With PBE+D3(BJ), we obtain for Ge2CO2 [I-4m2, no. 119] (-0.8% (001) biaxial strain) a volume per atom of 12.1 Å³ per atom.
With MACE-MPA-0 (machine-learned potential), we obtain for GaZn2 [I4/mmm, no. 139] a volume per atom of 16.5 Å³ per atom.
With DFT-LDA, we obtain for CuGe2SnO5 [P3m1, no. 156] (remark: doubtful: it relaxed to a cell whose proportions differ from the given one's by over 8%) a volume per atom of 13.3 Å³ per atom.
Calculations on gallium nitride (GaN) (+2% strain applied along the [1-100] axis) with DFT-LDA yield a volume per atom of 11.6 Å³ per atom. Measurements on unstrained GaN (P63mc) find a volume of 11.52 Å³/atom (diffraction).